With PET-MAD-S 1.6 (machine-learned potential), we obtain for Zn₂OS (space group I4̄2d) an elastic constant C44 of 61.35 GPa, a Poisson's ratio (Hill average) of 0.344, a longitudinal speed of sound in a polycrystal of 5.712 km/s, a transverse speed of sound in a polycrystal of 2.784 km/s and an elastic Debye temperature of 375.9 K.
Calculations on Fe₂InSi (space group P4/mmm) with MACE-MPA-0 (machine-learned potential) yield an elastic constant C44 of 66.34 GPa, a Poisson's ratio (Hill average) of 0.280, a longitudinal speed of sound in a polycrystal of 4.614 km/s, a transverse speed of sound in a polycrystal of 2.550 km/s and an elastic Debye temperature of 354.7 K.
Calculations on Sc₂Cu₁₁AuIn₂ (space group I4/mmm) with PET-OMat-S (machine-learned potential) yield an elastic constant C44 of 58.32 GPa, a Poisson's ratio (Hill average) of 0.360, a longitudinal speed of sound in a polycrystal of 4.231 km/s, a transverse speed of sound in a polycrystal of 1.979 km/s and an elastic Debye temperature of 271.1 K.
With r²SCAN+rVV10, we obtain for RbInBiH (space group P3m1) (fixed CsInBiH cell) an elastic constant C44 of 10.01 GPa, a Poisson's ratio (Hill average) of 0.215, a longitudinal speed of sound in a polycrystal of 2.460 km/s, a transverse speed of sound in a polycrystal of 1.482 km/s and an elastic Debye temperature of 152.7 K.
With EAM (force field), we obtain for Ti₂FeCo₉ (space group P4/mmm) an elastic constant C44 of 96.09 GPa, a Poisson's ratio (Hill average) of 0.350, a longitudinal speed of sound in a polycrystal of 5.445 km/s, a transverse speed of sound in a polycrystal of 2.616 km/s and an elastic Debye temperature of 380.9 K.
Calculations on Ti₂Nb₂Cu₃ (space group P3m1) with PET-MAD-S 1.6 (machine-learned potential) yield an elastic constant C44 of 65.41 GPa, a Poisson's ratio (Hill average) of 0.287, a longitudinal speed of sound in a polycrystal of 5.686 km/s, a transverse speed of sound in a polycrystal of 3.107 km/s and an elastic Debye temperature of 420.8 K.
Calculations on Zr₈SiC₃ (space group R3̄m) with SevenNet-l3i5 (machine-learned potential) yield an elastic constant C44 of 25.14 GPa, a Poisson's ratio (Hill average) of 0.325, a longitudinal speed of sound in a polycrystal of 5.215 km/s, a transverse speed of sound in a polycrystal of 2.655 km/s and an elastic Debye temperature of 329.7 K.
With MACE-MPA-0 (machine-learned potential), we obtain for CaGd₂Zn₆ (space group P6/mmm) an elastic constant C44 of 28.03 GPa, a Poisson's ratio (Hill average) of 0.257, a longitudinal speed of sound in a polycrystal of 3.751 km/s, a transverse speed of sound in a polycrystal of 2.145 km/s and an elastic Debye temperature of 256.1 K.
With EAM (force field), we obtain for Fe₇Ni₂ (space group P3̄m1) an elastic constant C44 of 57.15 GPa, a Poisson's ratio (Hill average) of 0.318, a longitudinal speed of sound in a polycrystal of 5.569 km/s, a transverse speed of sound in a polycrystal of 2.875 km/s and an elastic Debye temperature of 422.3 K.
With MACE-MPA-0 (machine-learned potential), we obtain for chalcopyrite CdGeAs₂ an elastic constant C44 of 25.18 GPa, a Poisson's ratio (Hill average) of 0.342, a longitudinal speed of sound in a polycrystal of 3.884 km/s, a transverse speed of sound in a polycrystal of 1.905 km/s and an elastic Debye temperature of 214.1 K. Experiment gives it a C44 of 42.1 GPa (tetragonal, single crystal, 298 K), a Poisson's ratio of 0.315, a longitudinal speed of sound of 3.78 km/s and a Debye temperature of 257 K (chalcopyrite, 4.2 K, from elastic constants).
Calculations on CsRbK2Ca4P4 (space group I4mm) with SevenNet-l3i5 (machine-learned potential) yield an elastic constant C44 of 4.64 GPa, a Poisson's ratio (Hill average) of 0.318, a longitudinal speed of sound in a polycrystal of 3.665 km/s, a transverse speed of sound in a polycrystal of 1.894 km/s and an elastic Debye temperature of 196.8 K.
Calculations on Rh₂CoPtAl₄ (space group R3̄m) with MACE-MPA-0 (machine-learned potential) yield an elastic constant C44 of 59.16 GPa, a Poisson's ratio (Hill average) of 0.345, a longitudinal speed of sound in a polycrystal of 5.683 km/s, a transverse speed of sound in a polycrystal of 2.764 km/s and an elastic Debye temperature of 389.6 K.